According to r2SCAN+rVV10, Ba₃Ti₂O₆Br (P4/nmm, tetragonal) has a G-modulus of 46 GPa and a Young's modulus E of 116 GPa.

At the r²SCAN level, Cu₃PSe₂S₂ (Pc, monoclinic) shows a G-modulus of 35 GPa and a Young's modulus E of 91 GPa.

According to r2SCAN+U, Y₂NiHfO₆ (P2₁/c, monoclinic) has a G-modulus of 77 GPa and a Young's modulus E of 202 GPa.

According to r²SCAN, MgFe₂O₄ (C222₁, orthorhombic) has a G-modulus of 82 GPa and a Young's modulus E of 215 GPa. Experimentally, MgFe2O4 (alloy, Fd-3m) has a shear modulus of 80.1 GPa (ultrasonics at 300 MPa).

At the r2SCAN+D4 level, GeSi₄As (R3̄m, rhombohedral) shows a G-modulus of 58 GPa and a Young's modulus E of 142 GPa.

At the r²SCAN level, TiSiAs (Pnma, orthorhombic) shows a G-modulus of 89 GPa and a Young's modulus E of 217 GPa.

At the r²SCAN level, Cs₄SnF₃ (I4̄3m, cubic) shows a G-modulus of 8 GPa and a Young's modulus E of 20 GPa.

According to r²SCAN, HfTaAuN (P3̄m1, trigonal) has a G-modulus of 65 GPa and a Young's modulus E of 177 GPa.